| crystal | space group | case | method | remark | theoretical smallest direct gap [eV] | measured |
|---|---|---|---|---|---|---|
| Zn<sub>2</sub>MgSe<sub>3</sub> | No. 44 | - | HSE06@PBE | - | 2.855 | - |
| HfAl<sub>2</sub>SnO<sub>6</sub> | No. 146 | - | HSE06@PBE | - | 4.080 | - |
| InScN<sub>2</sub> | No. 123 | - | GW (G0W0 from PBE) | - | 1.393 | - |
| spinel zirconium(IV) nitride | - | - | HSE06@PBE | - | 1.983 | Zr3N4 (cubic (c-Zr3N4), I-43d): band gap 1.6 eV |
| zinc-blende GaAs | F-43m | - | LAK | - | 1.014 | band gap 1.4 eV (cubic, 298 K) |
| InGaAlAs3 | Cm | +1% uniaxial strain along [001] | DFT (PBEsol) | - | 0.472 | - |
| Al<sub>2</sub>GaInO<sub>6</sub> | No. 8 | +3% (010) biaxial strain | PBE0@PBE | - | 4.875 | - |
| GeSi<sub>5</sub> | No. 12 | +2.4% (100) biaxial strain | GFN1-xTB (tight binding) | doubtful: the gap is so narrow that the bands may be crossed or inverted | 0.116 | - |
| rhombohedral Al4C3 | R-3m | -0.8% biaxial strain in the (0001) plane | HSE06@PBE | - | 3.016 | - |
| BiInTl<sub>2</sub>F<sub>6</sub> | No. 225 | - | DFT (PBE) | - | 1.361 | - |
| SnSiO4 | Cmmm | on the lattice of SnGeO4 | HSE06@PBE | - | 2.650 | - |
| LiInHf2O6 | Pmm2 | - | HSE06@PBE | - | 3.841 | - |
| ZnMgO<sub>2</sub> | No. 156 | [1-100] axis strained uniaxially by -1% | GLLB-SC | - | 3.848 | ZnMgO2 (alloy, P63mc): band gap 4.5 eV (film) |
| B<sub>3</sub>NP<sub>2</sub> | No. 44 | +1% (100) biaxial strain | DFT (PBE) | - | 0.970 | - |
| InScY<sub>2</sub>N<sub>4</sub> | No. 119 | - | HSEsol | - | 1.820 | - |
| Li4SrSe2Br2 | P4/mmm | +1.5% uniaxial strain along [110] | PW91 | - | 2.753 | - |
| NbTaO<sub>5</sub> | No. 8 | applied [100]–[010] shear of +2.25% | PBE0@PBE | - | 5.546 | - |
| TiHfS<sub>2</sub>Se<sub>2</sub> | - | free-standing 2D crystal, uniaxially strained by +0.5% along a shortest lattice vector | HSE06 hybrid DFT | - | 0.925 | - |
| 10H-zinc sulfide | - | - | r2SCAN meta-GGA | - | 2.717 | ZnS (β, F-43m): band gap 3.6 eV (0 K) |
| Mg2Ge2N3Cl3 | R3 | +3.6% biaxial strain in the (10-10) plane, other dimensions held | HSE06 hybrid DFT | - | 2.879 | - |
| Ge<sub>3</sub>Si | No. 8 | applied [001]–[010] shear of +2.25% | GFN1-xTB (tight binding) | doubtful: the gap is so narrow that the bands may be crossed or inverted | 0.516 | - |
| GeTiO4 | P21 | on the lattice of GeSiO4 | r2SCAN meta-GGA | - | 4.504 | - |
| In<sub>4</sub>P<sub>3</sub>As | No. 8 | +1% (010) biaxial strain | PBE+D3(BJ) | - | 0.197 | - |
| Al<sub>3</sub>GaPSb<sub>2</sub>As | No. 6 | - | r2SCAN meta-GGA | - | 1.149 | - |